DFT results

Within DFT (PBE), the (111) surface of Cu3Au-type Ni₃In (8.6 Å film) is found to have a work function of 4.58 eV.
The (10-10) surface of Ti₄Al₂CN (space group P-3m1) (7.8 Å film) was studied in DFT (PBE), where its work function equals 3.65 eV.
Within DFT (LDA), a 2D form of MoTe₂ (space group P2₁/m) (1 layer) is found to have a work function of 4.66 eV. Experimentally, MoTe2 (1T' (monoclinic), P21/m) has a work function of 4.5 eV (film, UPS).
A (110) surface slab of LiIrGa₂ (about 8 Å thick, with Cd for the outermost Li) was studied in RPBE, where its work function equals 3.98 eV.
Within DFT (PBEsol), the (100) surface of CoB (space group Pnma) (10.2 Å film) is found to have a work function of 4.42 eV.
A (001) film of MgMnGe (about 13 Å thick) was studied in DFT (PBE), where its work function equals 3.02 eV.
Within r²SCAN+rVV10, a 2D form of TiSeTe (space group P3m1) (3 layers) (remark: doubtful) is found to have a work function of 4.84 eV.
The (11-20) surface of AgAl₃ (space group P-6m2) (10.1 Å film) was studied in DFT (PBEsol), where its work function equals 4.18 eV.
Within DFT (LDA), a 2D form of SnCuO₂ (space group P4mm) (2 layers) (remark: doubtful) is found to have a work function of 5.08 eV.
Within BLYP, the Cd(Sb) defect in a sheet of ScGe₂SbSe₅ (1 in 4) (remark: doubtful) is found to have a work function of 6.17 eV.
A (110) surface slab of KHg₂ (about 11 Å thick, with In for the outermost Hg) was studied in DFT (PBEsol), where its work function equals 3.15 eV.
Within DFT (PBEsol), the (100) surface of Hf2CN (space group C2/m) (9.7 Å film) is found to have a work function of 3.29 eV.